| Crystal | Symmetry | System | Theory | Cell volume per atom [Å³/atom] | measured |
|---|---|---|---|---|---|
| CoRh | P-6m2 | - | r²SCAN | 12.6 | - |
| sodium chromium niobium oxide (Na5Cr2Nb3O10) | P-6m2, #187 | - | r²SCAN | 10.6 | - |
| LiMnCl3 | P1 | - | r²SCAN | 20.5 | - |
| PdAsS | P213, #198 | - | r²SCAN | 17.9 | volume 17.56 Å³/atom (diffraction) |
| potassium chromium fluoride (K3CrF6) | Fm-3m, #225 | - | r²SCAN+U+rVV10 | 16.3 | - |
| tin tantalum selenide (SnTaSe2) | P63/mmc, #194 | - | r²SCAN | 23.6 | - |
| cesium hafnium telluride (Cs2HfTe3) | C2/m, #12 | - | GGA-PBE | 55.2 | - |
| Au-In-Ga compound Au2In2Ga | P63/mmc, #194 | - | r²SCAN | 22.0 | - |
| Mg2Pt | I4/mcm | - | GGA-PBE | 19.2 | - |
| Ce2Os6B | Fm-3m | - | r²SCAN | 15.6 | - |
| sodium aluminum phosphide (Na3AlP2) | Ibam, #72 | - | GGA-PBE | 22.9 | volume 22.63 Å³/atom (diffraction) |
| BiCuOS | P4/nmm | - | r²SCAN | 16.1 | - |
| V | Pm-3n, #223 | NSP calculation | GGA-PBE | 13.7 | V (Im-3m): volume 13.83 Å³/atom (diffraction) |
| Lu3InO6 | P21/c | - | HSE | 13.0 | - |
| chromium tungsten nitride (CrWN2) | P-6m2, #187 | NSP calculation | r²SCAN | 9.2 | - |
| Gd-Mg-Cu compound Gd4Mg2Cu3 | Cmmm, #65 | - | r²SCAN | 24.0 | - |
| yttrium rhodium silicide (YRh2Si2) | Fmmm, #69 | NSP calculation | GGA-PBE | 17.3 | - |
| Zr-Mn-Fe compound Zr2MnFe3 | Pmna, #53 | - | r²SCAN | 15.1 | - |
| Cu2ZnGeS4 | P-42c, #112 | - | r²SCAN | 18.5 | - |
| rubidium chromium chloride (Rb2CrCl5) | P4/mmm, #123 | - | r²SCAN+U | 30.4 | - |
| sodium lithium aluminum hydride (NaLi2AlH6) | R-3, #148 | - | r²SCAN | 9.1 | - |
| sodium lithium copper nitride (NaLi4CuN2) | P6/mmm, #191 | - | HSE | 11.9 | - |
| palladium platinum sulfide (PdPt2S6) | P-31m, #162 | - | HSE06+D3 | 16.6 | - |
| Na2(BF4)F | I-42m, #121 | - | r²SCAN | 13.0 | - |
| iron gallium molybdenum oxide (Fe2GaMoO6) | R3, #146 | - | HSE | 10.3 | - |
| KBaNbSe4 | P21/m | - | GGA-PBE | 34.9 | - |
| Mn-Be-Zn compound MnBe4Zn | F-43m, #216 | - | GGA-PBE | 9.5 | - |
| TlNi2SbTe2 | P63/mmc, #194 | - | r²SCAN | 23.4 | - |
| Ti2N2S | P-3m1, #164 | - | r²SCAN | 12.1 | - |
| niobium cobalt germanide (NbCoGe) | F-43m, #216 | - | r²SCAN | 15.2 | - |
| KBaGeSi3 | P21, #4 | - | r²SCAN | 25.5 | - |
| SnI2F2 | Cmce, #64 | - | r²SCAN+rVV10 | 28.4 | - |